Compound & Space group & Case & measured & Theory & Remark & Result \\
\hline
Zn2CdMg3S6 & P3m1 & - & - & DFT (PBE) & - & density 3.118 g/cm³; mean distance to the nearest neighbour 2.419 Å; lattice constant a 3.992 Å; lattice constant c 19.62 Å; mean distance from the S site to its 4 nearest neighbours 2.449 Å \\
In6PAs3Sb2 & P3m1 & -1.2% biaxial strain in the (0001) plane & - & SevenNet-0 (machine-learned potential) & - & volume 24.8 Å³/atom \\
RuCu2Ti3 & Pmmn & - & - & MACE-MPA-0 (machine-learned potential) & - & bulk modulus 138 GPa \\
PbCd5S6 & Cm & - & - & DFT (PBE) & - & calculated band gap 1.03 eV \\
ordered PbZr0.5Ti0.5O3 & Fm-3m & - & - & MACE-MPA-0 (machine-learned potential) & without LO-TO splitting & top optical phonon 780 cm-1 \\
TiMnCl6 & - & 2D sheet, +2.4% biaxial strain in its plane & - & DFT (PBEsol) & - & ionization energy 6.28 eV \\
VMoS4 & P-6m2 & - & - & DFT (r2SCAN) & - & net moment 0.16 μB/atom \\
HfSiO4 & I4_1md & at 10 GPa & HfSiO4 (I41/amd) at ambient pressure: volume = 10.73 Å³/atom (diffraction) & DFT-LDA & - & volume 9.6 Å³/atom \\
ZnSiO3 & Pnma & - & - & MACE-MPA-0 (machine-learned potential) & - & shear modulus (Hill average) 127.8 GPa; Young's modulus (Hill average) 324.3 GPa; energy relative to the Cm structure -24.09 meV/atom; Poisson's ratio (Hill average) 0.268; longitudinal speed of sound in a polycrystal 8.597 km/s; transverse speed of sound in a polycrystal 4.837 km/s \\
Tl3Br2I & P-6m2 & - & - & DFT (PBEsol) & - & static permittivity 18.0 \\
Al2Zr2O7 & C2/m & at 12 GPa & - & DFT-LDA & - & hole mass (harmonic mean over directions) 1.557 m_e \\
Bi3Se4 & R-3m & +1.6% uniaxial strain along [11-20], other dimensions held & - & PBE+D3(BJ) & - & density of states within about 0.2 eV of the Fermi level 0.380 states/eV per atom; energy relative to the unstrained cell 1.203 meV/atom; uniaxial stress, positive in tension 0.961 GPa \\
MgGe2HfO5 & P3m1 & at 0.5 GPa & - & r2SCAN+rVV10 & - & volume 14.7 Å³/atom \\
RbVGe3O8 & Cm & - & - & PBE+U & - & net moment 0.00 μB/atom \\
Zn3MnSeTe3 & Amm2 & at 4 GPa & - & hybrid DFT (HSE06) & - & largest spin moment on one atom 4.419 μB \\
NiCoSi2 & P2_1 & -1% uniaxial strain along [100] & - & DFT (PBEsol) & - & lattice constant a 4.369 Å; lattice constant b 4.434 Å; lattice constant c 4.439 Å; density 6.713 g/cm³; mean distance to the nearest neighbour 2.315 Å; shortest distance from Ni to its first shell of neighbours 2.330 Å \\
BiAlPb2O6 & Fm-3m & at 4 GPa & - & SevenNet-l3i5 (machine-learned potential) & - & volume 12.9 Å³/atom \\
ordered GaP0.5Sb0.5 & Ima2 & - & - & DFT (PBE) & - & energy relative to the R3m order -5.362 meV/atom \\
zinc-blende InP & F-43m & +3% biaxial strain in the (001) plane & unstrained InP (F-43m): band gap = 1.35 eV (300 K) & DFT (r2SCAN) & - & calculated band gap 0.69 eV \\
GeSc2Se2Te2 & I-4m2 & -1.2% biaxial strain in the (001) plane & - & TASK & - & mean electron mass 0.51 m_e \\
ZnMgGeO4 & Imma & - & - & MACE-MPA-0 (machine-learned potential) & - & lowest optical phonon at the zone centre (negative if imaginary) 89.24 cm⁻¹ \\
Cr2O3 & R-3c & -1% biaxial strain in the (10-10) plane & - & WC & - & net moment 0.00 μB/atom \\
delafossite AlAgO2 & R-3m & -3.6% uniaxial strain along [0001] & unstrained AlAgO2 (3-layer polytype, R-3m): band gap = 3.2 eV (powder, diffuse reflectance) & HSE06@PBE & - & calculated band gap 3.21 eV \\
HgGeSeTe & P4/mmm & - & - & PET-OMat-S (machine-learned potential) & without LO-TO splitting & top optical phonon 118 cm-1 \\
ZrRuN2 & P4/mmm & on the lattice of ZrCrN2 & - & DFT (r2SCAN) & - & net moment 0.11 μB/atom \\
Ru3Mo3Ge2Si & P-6 & - & - & PET-OMat-S (machine-learned potential) & - & shear modulus (Hill average) 78.56 GPa; Young's modulus (Hill average) 211.2 GPa; elastic constant C11 336.9 GPa; elastic constant C12 177.0 GPa; elastic constant C13 171.6 GPa; elastic constant C33 316.6 GPa \\
rutile VO2 & P4_2/mnm & -1.5% uniaxial strain along [001] & - & PBE+U & - & density of states within about 0.2 eV of the Fermi level 0.552 states/eV per atom; spin polarisation near the Fermi level 100 %; largest spin moment on one atom 1.165 μB \\
ordered W0.75Mo0.25Ge0.25Si1.75 & Pmm2 & - & - & r2SCAN+rVV10 & - & density of states within about 0.4 eV of the Fermi level 0.106 states/eV per atom \\
ordered Cd0.25Zn0.75Se0.25Te0.75 & Pmm2 & - & - & RPBE & - & energy of formation -0.46 eV/atom \\
RuOsB4 & Pmm2 & +1% biaxial strain in the (001) plane & - & DFT (r2SCAN) & - & density of states within about 0.2 eV of the Fermi level 0.191 states/eV per atom; energy relative to the unstrained cell 3.685 meV/atom; mean in-plane stress, positive in tension 6.411 GPa \\
VTaO5 & P2_1/m & +1% biaxial strain in the (100) plane & unstrained VTaO5 (Pnma): volume = 16.19 Å³/atom (diffraction) & PET-OMAD-S (machine-learned potential) & - & volume 13.0 Å³/atom \\
SnLiSr & P6_3/mmc & +1% biaxial strain in the (0001) plane & - & DFT (PBEsol) & - & strain normal to the (0001) plane -0.537 % \\